DFT results

Within GFN1-xTB (tight binding), Mo₂S₃Se [P-3m1, trigonal] (remark: doubtful: it relaxed to a cell whose proportions differ from the given one's by over 8%) is found to have a calculated smallest direct gap of 1.107 eV. Within PBE, Ti₂SrBaO₆ [P4/mmm, tetragonal] (uniaxial strain ε = -0.5% along [001]) is found to have a calculated smallest direct gap of 2.014 eV. In experiments on Ti2SrBaO6 (alloy, Pm-3m), the smallest direct gap is 3.96 eV (film, optical transmittance). Within PBE, ZnMgO₂ [P3m1, trigonal] (uniaxial strain ε = -2% along [0001]) is found to have a calculated smallest direct gap of 1.741 eV. Experimentally, ZnMgO2 (alloy, P63mc) has a band gap of 4.5 eV (film). ZnCdLi₂F₆ [R3, rhombohedral] was studied in PBEsol, where its calculated smallest direct gap equals 3.833 eV. Within PBEsol, GaInO₃ [R32, rhombohedral] is found to have a calculated smallest direct gap of 1.777 eV. Measurements on GaInO3 (β-Ga2O3 type, C2/m) find a band gap of 3.3 eV (approximate). Within rev-vdW-DF2, PbZrO3 [P4mm] (remark: doubtful) is found to have a calculated smallest direct gap of 2.627 eV. Within PBEsol, tetragonal NbNaO₃ [P4/mbm, tetragonal] (+0.5% (100) biaxial strain) is found to have a calculated smallest direct gap of 1.945 eV. Experiment gives unstrained NbNaO3 (Pbcm) a smallest direct gap of 4.45 eV (295 K, spectroscopic ellipsometry). Within HSE06@PBE, Au₂Rb₂I₃Cl₃ [Fmm2, orthorhombic] (lattice fixed to that of Cs₂Au₂I₃Cl₃) is found to have a calculated smallest direct gap of 1.017 eV. Within AM05, Si₆GeC₅ [P31m, trigonal] (-2% (0001) biaxial strain) is found to have a calculated smallest direct gap of 1.151 eV. Ga3PAs2 [Imm2] was studied in HSE06+D4, where its calculated smallest direct gap equals 1.849 eV. Within PBE, Zn₃MgO₄ [I-42m, tetragonal] (+0.75% (001) biaxial strain) is found to have a calculated smallest direct gap of 1.248 eV. Experiment gives Zn3MgO4 (alloy, P63mc) a band gap of 3.83 eV (film, optical absorption). Within PBE, AlSc₃N₄ [C2/m, monoclinic] (applied [100]–[010] shear of +6.75%) is found to have a calculated smallest direct gap of 1.397 eV. Within WC, V₂MgO₆ [C2/m, monoclinic] is found to have a calculated smallest direct gap of 2.586 eV. Within PBE, Mg2Zn3O5 [Imm2] is found to have a calculated smallest direct gap of 1.565 eV. As measured, Zn0.6Mg0.4O (alloy, wurtzite, P63mc) has an optical gap of 4.35 eV (film, 298 K, approximate, excitonic absorption edge, barrier layers, optical transmittance). Within LDA, low cristobalite (SiO₂) is found to have a calculated smallest direct gap of 5.410 eV. As measured, SiO2 (P42/mnm) has an optical gap of 8.75 eV (single crystal, 290 K, optical absorption threshold). Ga₃As₂Sb [I-4m2, tetragonal] was studied in r2SCAN, where its calculated smallest direct gap equals 0.426 eV. Pb₃S₂Se [P-3m1, trigonal] (-1.6% (0001) biaxial strain) was studied in HSE06, where its calculated smallest direct gap equals 0.399 eV. zinc-blende SiGe (+0.8% (110) biaxial strain) was studied in PBE0@PBE, where its calculated smallest direct gap equals 2.947 eV. Within PBE0@PBE, Ga₅InP₆ [Cm, monoclinic] (+3% (001) biaxial strain) is found to have a calculated smallest direct gap of 2.151 eV. M'-YTaO4 [P2/c] (started as Pc) was studied in PBE, where its calculated smallest direct gap equals 4.464 eV. Measurements on YTaO4 (C2/c) find a band gap of 5.0 eV (transmittance). AsPO₅ [Cc, monoclinic] was studied in HSE06@PBE, where its calculated smallest direct gap equals 4.768 eV. Within PBEsol+D3, RbO [P-62m] is found to have a calculated smallest direct gap of 2.030 eV. Within LDA, GeSi₅N₈ [I-4, tetragonal] is found to have a calculated smallest direct gap of 3.813 eV. TiZrPb₂O₆ [Amm2, orthorhombic] was studied in HSE06, where its calculated smallest direct gap equals 3.658 eV.